Computed values

Si6GeCSn4 in C2, +2.4% equibiaxial strain in (001), other strain components zero by TPSS → density of states within about 0.4 eV of the Fermi level 0.146 states/eV per atom
LaNi4Ge (lanthanum nickel germanide) in Cmmm by PET-OMat-S (machine-learned potential) → shear modulus (Hill average) 49.03 GPa, Young's modulus (Hill average) 130.5 GPa, Poisson's ratio (Hill average) 0.330, longitudinal speed of sound in a polycrystal 4.817 km/s, transverse speed of sound in a polycrystal 2.424 km/s, elastic Debye temperature 329.6 K
alpha-PbO2-type SnO2 in Pbcn, +2.4% biaxial strain in the (001) plane by BLYP → volume 13 Å³/atom; vs expt.: unstrained SnO2 (P42/mnm): volume 11.92 Å³/atom (diffraction)
strontium yttrium oxide in Cmcm by TASK (remark: doubtful) → hole mass (harmonic mean over directions) 1.656 m_e
InGa2B2Sb5 in R3m by WC → density of states within about 0.2 eV of the Fermi level 0.087 states/eV per atom
KLiSeO4 in F-43m by GGA-PBEsol → calculated smallest direct gap 3.843 eV
ZrSnSe3Te in P3m1 by OFR2 → density of states within about 0.2 eV of the Fermi level 0.195 states/eV per atom
InAlB2P4 in Pmm2 by PET-MAD-S 1.6 (machine-learned potential) → volume 17 Å³/atom
La3SnO in Pm-3m by HSE06 hybrid DFT (remark: doubtful: it includes the strain energy of another functional's geometry) → formation energy -1.6 eV/atom
AgNbO3 in R-3c by GGA-PBEsol → volume 12 Å³/atom; vs expt.: AgNbO3 (Pbcm): volume 12.15 Å³/atom (292 K, diffraction)
Ag2ZnSiO4 in Pc, +1.5% (001) biaxial strain by PET-MAD-S 1.6 (machine-learned potential) (remark: without LO-TO splitting) → highest zone-center phonon frequency 900 cm-1
BeCu2SnTe4 (beryllium copper tin telluride) in I-4 by GGA-PBEsol → formation energy -0.2 eV/atom
LuSc2AlO6 (lutetium scandium aluminum oxide) in R3 by WC → hole mass (harmonic mean over directions) 1.955 m_e
t-selenium, -0.75% [1-100] uniaxial strain by MACE-MPA-0+D3(BJ) (machine-learned potential) → volume 29 Å³/atom; vs expt.: unstrained Se (P3221): volume 27.10 Å³/atom (diffraction)
ferroelectric LN, -1% (0001) biaxial strain by r2SCAN meta-GGA → energy relative to the unstrained cell 1.551 meV/atom, mean in-plane stress, positive in tension -2.392 GPa
MgZnI3Br in P1 by rVV10 → density 4.076 g/cm³, mean distance to the nearest neighbour 2.589 Å, lattice constant a 5.768 Å, lattice constant b 6.673 Å, lattice constant c 7.269 Å, mean distance from the Mg site to its 4 nearest neighbours 2.710 Å
ordered Sr0.25Ca0.75O in Pm-3m by r²SCAN+D3(BJ)-ATM → lowest optical phonon at the zone centre (negative if imaginary) 152.6 cm⁻¹, mean electronic relative permittivity 3.532, long-wavelength refractive index (mean over directions) 1.879, birefringence (extraordinary less ordinary index) 0.000
ordered Sc0.5In0.5N in P-4m2, -0.75% [001] uniaxial strain by r2SCAN meta-GGA → calculated band gap 1.6 eV
LaCuPdAu intermetallic in Pmmm by PET-OMAD-S (machine-learned potential) → lowest optical phonon at the zone centre (negative if imaginary) -57.97 cm⁻¹
AlB2-type magnesium diboride, +1.5% shear deformation between [1-100] and [11-20] by GGA-PBEsol (remark: without LO-TO splitting) → highest zone-center phonon frequency 692 cm-1
α-gallium(II) telluride by GLLB-SC → calculated band gap 1.6 eV; vs expt.: band gap 1.66 eV (monoclinic layered, photoluminescence)
platinum monosulfide in P4_2/m, -4.5% [110] uniaxial strain by GGA-PBEsol → volume 17 Å³/atom; vs expt.: unstrained PtS (P42/mmc): volume 18.36 Å³/atom (diffraction)
tungstic oxide in Pbcm, +0.75% [100] uniaxial strain by GGA-PBEsol → volume 14 Å³/atom; vs expt.: unstrained WO3 (P21/c): volume 13.22 Å³/atom (diffraction)
Pb4Zn2SeTe5 in P3m1 by HSE06 hybrid DFT → calculated band gap 0.0 eV
InGa3AsSb3 in R3m, -4.5% equibiaxial strain in (0001), other strain components zero by r2SCAN meta-GGA → density of states within about 0.2 eV of the Fermi level 0.040 states/eV per atom, energy relative to the unstrained cell 52.24 meV/atom, mean in-plane stress, positive in tension -7.140 GPa
Rb2NaLiBr4 (rubidium sodium lithium bromide) in P4mm by DFT-LDA → formation energy -2.0 eV/atom
SnPtS2TeSe in C2/m by rVV10 → formation energy -0.4 eV/atom
Na2In3Br5 in C2/m by GW (G0W0 from r²SCAN) → calculated band gap 3.2 eV
α′-CoFe, -3% equibiaxial strain in (111), other strain components zero by r2SCAN meta-GGA → lowest optical phonon at the zone centre (negative if imaginary) 290.9 cm⁻¹
In2Ga2STe2Se in Pm by HISS (remark: doubtful: it includes the strain energy of another functional's geometry) → energy of mixing from In2Ga2SSe3 and In2Ga2STe3 in the Pm structure -3.482 meV/atom
ZnLa2 intermetallic in Cmcm, with the lattice vectors of MgLa2 by GGA-PBEsol → lowest optical phonon at the zone centre (negative if imaginary) 25.09 cm⁻¹
Rh3CoGa2 intermetallic in P-3m1 by GGA-PBEsol → density of states within about 0.2 eV of the Fermi level 1.057 states/eV per atom, spin polarisation near the Fermi level -77.46 %, shear modulus (Hill average) 79.60 GPa, Young's modulus (Hill average) 213.4 GPa, elastic constant C11 343.2 GPa, elastic constant C12 177.9 GPa